KMnO₄ (potassium permanganate) (Pnma), (001) surface, slab thickness = 11.1 Å / HISS / calculated minimum direct band gap 3.949 eV
(010)-oriented Mg$_2$CdZnSe$_4$ surface (Cm), 4.2 Å film / HSE / calculated minimum direct band gap 3.642 eV
(10$\bar{1}$0)-oriented Pb$_4$S$_2$SeTe surface (R$\bar{3}$m), 6.2 Å film / r²SCAN / calculated minimum direct band gap 0.644 eV
NaAlSe2 (I4/mcm), (100) surface, 15.1 Å film / GGA-PBEsol / calculated minimum direct band gap 2.362 eV
MoCoGa (F$\bar{4}$3m) / HISS / calculated minimum direct band gap 0.644 eV / hole eff. mass (directional harmonic avg.) 0.134 m₀
(001)-oriented Ge$_2$Si$_3$ surface (C2/c), 12.4 Å film, hydrogen-capped / HSE / calculated minimum direct band gap 2.105 eV
In$_5$GaTeSe$_5$ (Cm) / r2SCAN+D3(BJ) / calculated minimum direct band gap 0.780 eV
RuPS (P21/c), (001) surface, 10.8 Å film / HSE / calculated minimum direct band gap 1.072 eV
Mo$_2$S$_3$Te (Pmc2$_1$), nanosheet, 1 layer / LDA / calculated minimum direct band gap 1.494 eV
SrMgBiI (R$\bar{3}$m), nanosheet, 2 layers / r2SCAN+D3(BJ) / calculated minimum direct band gap 1.904 eV
(010)-oriented Pb$_3$Sn$_2$S$_2$Te$_3$ surface (Cm), 4.4 Å film / HISS+SOC / calculated minimum direct band gap 1.626 eV
Ba4SSe3 (R-3m), (11-20) surface, 6.9 Å film / HSE / calculated minimum direct band gap 1.918 eV
(010)-oriented CdHgZnSe$_3$ surface (Cm), 8.4 Å film / GGA-PBEsol / calculated minimum direct band gap 1.140 eV
Pb3Sn2Se2Te3 (C2/m) / HSE12 / calculated minimum direct band gap 0.622 eV
(11$\bar{2}$0)-oriented In$_5$P$_3$As$_2$ surface (R$\bar{3}$m), 3.9 Å film / HSE (remark: doubtful) / calculated minimum direct band gap 0.292 eV; vs expt.: In5P3As2 (alloy, F-43m): band gap = 0.93 eV (film, 4 K, photoluminescence)
Na$_2$PdH$_4$ (I4/mmm) / HISS / calculated minimum direct band gap 3.999 eV
Ca$_2$CdI$_6$ (C2/m), nanosheet, 2 layers / rVV10 / calculated minimum direct band gap 2.432 eV
TlCu$_3$Se$_2$, thin film exposing the (100) face, about 14 Å thick / HSE / calculated minimum direct band gap 0.873 eV
(11$\bar{2}$0)-oriented GaBNP surface (P3m1), 4.8 Å film / HSE12s+SOC / calculated minimum direct band gap 2.283 eV
CaWO4 (I41/amd) / HISS / calculated minimum direct band gap 6.920 eV
(100)-oriented Mg$_2$CdZnO$_4$ surface (I$\bar{4}$2m), 11.8 Å film / HSE / calculated minimum direct band gap 1.046 eV
PdSeICl (P$\bar{1}$), nanosheet, 1 layer / r2SCAN+rVV10 / calculated minimum direct band gap 1.454 eV
(110)-oriented Cu$_2$HgSiSe$_2$Te$_2$ surface (Fmm2), 5.9 Å film / HSE / calculated minimum direct band gap 0.849 eV
(010)-oriented Cd$_2$ZnSeTe$_2$ surface (Cm), 8.8 Å film / HSE / calculated minimum direct band gap 2.364 eV